DFT results

According to HSE06, Bi3AsTe3S3 (R3m, no. 160) has a computed least direct gap of 0.40 eV. At the HSE06 level, ordered MgTe0.2Se0.8 (I-4m2, no. 119) shows a computed least direct gap of 2.96 eV and a computed band gap with spin-orbit coupling of 2.70 eV. According to HSE06, IrAgS2 (P21/m, no. 11) has a computed least direct gap of 2.11 eV. At the HSE06 level, CrBi4Si5O18 (Pm, no. 6) shows a computed least direct gap of 3.82 eV, a density of 5.47 g/cm³ and an energy above competing phases of 29 meV/atom. According to HSE06, In2Zn5Ba3O11 (F-43m, no. 216) has a computed least direct gap of 3.41 eV, a computed band gap with spin-orbit coupling of 3.40 eV, a density of 6.36 g/cm³ and an energy above competing phases of -6 meV/atom. According to HSE06, BaCaIn4Se8 (Fddd) has a computed least direct gap of 2.55 eV, a computed band gap with spin-orbit coupling of 2.44 eV, a density of 5.01 g/cm³ and an energy above competing phases of 9 meV/atom. At the HSE06 level, TlBC4N4 (I41/a) shows a computed least direct gap of 6.26 eV and a computed band gap with spin-orbit coupling of 5.94 eV. At the r2SCANh level, ordered Mg0.5Hg0.5S (P-4m2, no. 115) shows a computed least direct gap of 2.10 eV, a density of 4.98 g/cm³ and an energy above competing phases of 34 meV/atom. At the HSE06 level, alpha-W2PrLiO8 (remark: 4f levels left out) shows a computed least direct gap of 5.10 eV and a computed band gap with spin-orbit coupling of 4.93 eV. According to r2SCAN, chalcopyrite GaAgTe2 has a computed least direct gap of 0.72 eV. As measured, GaAgTe2 (I-42d) has a band gap of 1.32 eV (chalcopyrite, 298 K, direct). According to HSE06, spinel Ga2ZnO4 (Fd-3m, no. 227) has a computed least direct gap of 4.67 eV. At the HSE06 level, ferroelectric orthorhombic ZrO2 shows a computed least direct gap of 5.64 eV and a computed band gap with spin-orbit coupling of 5.49 eV. Experimentally, ZrO2 (monoclinic, P21/c) has a smallest direct gap of 5.3 eV (electron energy loss spectroscopy). Experimentally, ZrO2 (phase not stated) has a band gap of 5.8 eV. At the HSE06 level, Cs2Cu2ThS4 (C2/m) shows a computed least direct gap of 1.98 eV. According to HSE06, Ga4HgSb4Te (Cm, no. 8) has a computed least direct gap of 0.62 eV. According to r2SCANh, Mg2ZnO3 (P-3m1) has a computed least direct gap of 4.99 eV, a density of 4.79 g/cm³ and an energy above competing phases of 33 meV/atom. According to HSE06, GaK3S3 (P21/c, no. 14) has a computed least direct gap of 3.98 eV and a computed band gap with spin-orbit coupling of 3.91 eV. According to HSE06, Ca2SrP2 (P-3m1, no. 164) has a computed least direct gap of 2.74 eV, a computed band gap with spin-orbit coupling of 2.33 eV, a density of 2.66 g/cm³ and an energy above competing phases of -37 meV/atom. At the r2SCANh level, Ag3AsS4 (Pmn21, no. 31) shows a computed least direct gap of 1.55 eV, a computed band gap with spin-orbit coupling of 1.54 eV, a density of 4.83 g/cm³ and an energy above competing phases of -7 meV/atom. According to HSE06+D3, Yb3Ga5O12 (Ia-3d) has a computed least direct gap of 4.95 eV, a computed band gap with spin-orbit coupling of 4.71 eV, a density of 7.93 g/cm³ and an energy above competing phases of -37 meV/atom. According to r2SCAN+U+rVV10, Li4Mn3Cl10 (C2/m) has a computed least direct gap of 3.98 eV. According to HSE06, YBiTe3 (R3m) has a computed least direct gap of 1.32 eV and a computed band gap with spin-orbit coupling of 0.00 eV. At the HSE06 level, BeZnTe2 (I-42d, no. 122) shows a computed least direct gap of 2.85 eV, a computed band gap with spin-orbit coupling of 2.46 eV, a density of 5.38 g/cm³ and an energy above competing phases of 11 meV/atom. According to HSE06, Mn3Li2O7 (P-1, no. 2) has a computed least direct gap of 3.56 eV. At the HSE06 level, BeHg3Te4 (P-43m, no. 215) shows a computed least direct gap of 0.92 eV and a computed band gap with spin-orbit coupling of 0.62 eV.